DFT results

Boltzmann equation in r²SCAN+rVV10 predicts that Mg$_{4}$Te$_{3}$Se (P$\bar{4}$m2) has a r2SCAN BTE coherent share of κ$_{lat}$ at 300 K of 0.72 %, a ratio of the largest to the smallest principal lattice thermal conductivity at 300 K in r2SCAN with van der Waals interactions of 1.24, a lattice thermal conductivity along the least conductive direction at 300 K (dispersion-corrected r2SCAN) of 8.70 W/mK, a mean fractional phonon linewidth ⟨Γ/ω⟩ at T = 300 K from vdW-corrected r²SCAN of 0.8 % and a r2SCAN BTE lattice thermal conductivity at 300 K, averaged over x, y and z of 10.09 W/mK.
PBE0 gives CaRh$_{2}$O$_{4}$ (Pnma) an E$_{f}$ of -1.64 eV/atom.
r²SCANh gives Mg2Ge2As3P (C2) a magnetic moment per atom of 0.00 μ_B/atom.
r2SCAN predicts that MgZrAg (P4/nmm) has a V/N of 20.4 Å³ per atom.
r²SCAN+rVV10, without spin-orbit coupling, over all directions predicts that SnO$_{2}$ (P$\bar{3}$m1) has an electron effective mass of 0.30 m_e. When SnO2 (P42/mnm) is measured, the electron mass is 0.3 m_e (density-of-states).
phonons alone in r²SCAN, at 300 K predicts that Ca$_{2}$Cu$_{3}$AlGe$_{4}$ (P$\bar{4}$m2) has a r2SCAN electron mean free path at 300 K of 14.2 nm.
r2SCAN gives Nd$_{5}$Se$_{7}$ (C2/m) an E$_{f}$ of -2.19 eV/atom.
r2SCAN gives a (110) slab of BaSrMgWO$_{6}$ (F$\bar{4}$3m) an ionisation energy of 5.84 eV.
r²SCAN+rVV10 with independent particles and HSE06's gap, where absorption reaches 1 per μm gives Zr$_{3}$O$_{3}$N$_{2}$ (Cmcm) a photon energy at which the absorption coefficient reaches 1 μm⁻¹ of 4.53 eV.
Boltzmann equation in r²SCAN, with Te's mass set to 183.8 gives NiTeO$_{4}$ (P2$_{1}$/c) (temperature: 300, mass of: Te, mass: 183.8) (remark: without scattering by spins) a b-direction κ$_{ph}$ at 300 K from the Peierls–Boltzmann equation at the r²SCAN level, with one element assigned a different atomic mass of 16.91 W/mK and a c-axis lattice thermal conductivity at 300 K from the Boltzmann transport equation in r2SCAN with the atomic mass of one element altered of 24.88 W/mK.
r2SCAN predicts that BaSrHfNbO6 (F-43m) (remark: the magnetic order is undecided) has a magnetic moment per atom of 0.00 μ_B/atom.
r2SCAN predicts that NbMo$_{2}$O$_{6}$ (P4$_{2}$/mnm) has a modulus of rigidity (G) of 91 GPa and a modulus of elasticity in tension of 240 GPa.
rev-vdW-DF2 gives K$_{5}$AuCl$_{4}$ (C2/m) a V/N of 31.9 Å³ per atom.
r²SCAN+rVV10 gives orthorhombic Y2TiO5 (Pnma) a lowest optical phonon frequency of 87 cm^-1 and an ω$_{max}$(Γ) with LO–TO splitting of 888 cm^-1.
r2SCAN gives O in an interstitial position in A15 Nb$_{3}$Sn (Pm$\bar{3}$n) a binding energy of a single interstitial O atom of 3.04 eV, a ΔV on adding one O atom of 10.1 Å3 and a net cell magnetic moment change ΔM for one added O atom of -7.42 μB.
Boltzmann equation in r²SCAN gives Na$_{6}$Hf$_{2}$O$_{7}$ (P$\bar{1}$) a r2SCAN BTE coherent share of κ$_{lat}$ at 300 K of 7.86 %, a max-to-min anisotropy ratio of the phonon thermal conductivity at 300 K from r²SCAN BTE calculations of 1.54, a minimum over directions of the r2SCAN lattice thermal conductivity (LTC) at 300 K of 3.33 W/mK, an average phonon broadening relative to mode frequency at 300 K from the BTE with the r2SCAN functional of 2.05 % and a r2SCAN BTE lattice thermal conductivity at 300 K, averaged over x, y and z of 4.40 W/mK.
HSE06 predicts that MgCd$_{3}$Te$_{4}$ (I$\bar{4}$2m) has a theoretical band gap E$_{g}$ of 1.95 eV.
r2SCAN gives the (0001) surface of Zr3Al3C5 (P63/mmc) a surface energy σ of 1.78 J/m².
r2SCAN predicts that a (210) slab of B20 PtAl (P2$_{1}$3) has a surface energy σ of 1.85 J/m².
Boltzmann equation in r²SCAN+rVV10 gives Sr$_{3}$Ga$_{2}$As$_{4}$ (C2/c) a r2SCAN BTE coherent share of κ$_{lat}$ at 300 K of 10.76 %, a max-to-min anisotropy ratio of the phonon thermal conductivity at 300 K from r²SCAN BTE calculations of 1.42, a smallest principal value of the lattice thermal conductivity tensor at 300 K from the Boltzmann transport equation with r²SCAN of 1.41 W/mK, an average phonon broadening relative to mode frequency at 300 K from the BTE with the r2SCAN functional of 1.71 % and a r2SCAN BTE lattice thermal conductivity at 300 K, averaged over x, y and z of 1.80 W/mK.
r2SCAN predicts that SrCa2Zn4 (Immm) has a B$_{0}$ of 35 GPa.
r2SCAN gives Sc2SeS (R-3m) a B$_{0}$ of 96 GPa.
r²SCAN, at 300 K with vibrations gives wolframite-type ScNbO4 (P2/c) a vibrationally corrected r²SCAN volume at 300 K of 11.73 Å³ per atom.
r2SCAN gives SrIrIn$_{5}$ (P4/mmm) a ratio of the two largest principal plasma energies (smaller/larger) of 1, a flat-surface solar absorptance of 36 %, a T$_{vis}$ (daylight, 10 nm thick film) of 21 %, a localized surface plasmon resonance quality factor −ε$_{1}$/ε$_{2}$ at 633 nm of 0.32, a reflectance at 633 nm of 62 % and a difference in reflectivity between polarization directions at a wavelength of 633 nm of 6 points.
r2SCAN predicts that a (10$\bar{1}$7) slab of Ta$_{2}$Cr$_{2}$C$_{3}$ (R$\bar{3}$m) has a vacuum work function of 3.90 eV.
r2SCAN gives chalcopyrite CuGaTe$_{2}$ (temperature: 300) a phonon thermal conductivity along the c axis at 300 K from r2SCAN Boltzmann transport calculations of 11.80 W/mK. As measured, CuGaTe2 (I-42d) has a thermal conductivity of 7.4 W/(m K) (300 K).
a calculation of effective masses (r²SCAN on HSE06's structure, without spin-orbit coupling) gives AlSiCN (Pmn2$_{1}$) an electron density-of-states effective mass of 1.13 m_e, a density of states effective mass of holes m$_{dh}$ of 1.06 m_e, an average hole effective mass of 0.66 m_e, a smallest splitting between the lowest and next conduction bands near the conduction band minimum of 0.00 eV, an electron effective mass in the lightest direction of 0.34 m_e and a heaviest principal electron mass of 0.73 m_e.
HSE06+D3 gives beta-GeS$_{2}$ (P2$_{1}$/c) an E$_{f}$ of -0.39 eV/atom. In experiments on it, the formation enthalpy is -125 kJ/mol (at 298 K, by fluorine bomb calorimetry).
r2SCAN predicts that a (0001) slab of BaSb$_{2}$O$_{6}$ (P$\bar{3}$1m) has a surface energy σ of 0.84 J/m².
r2SCAN predicts that Sr$_{2}$Ir$_{2}$In (C2/c) has a modulus of rigidity (G) of 32 GPa and a modulus of elasticity in tension of 84 GPa.
r²SCAN+rVV10 gives Ca$_{4}$LaTe$_{5}$ (I4/m) a magnetic moment per atom of 0.00 μ_B/atom.
PBEsol predicts that rock-salt LaSe has an intrinsic resistivity at 300 K of 17.5 uOhm cm. Experiment gives it a resistivity of 50 μΩ cm (NaCl type).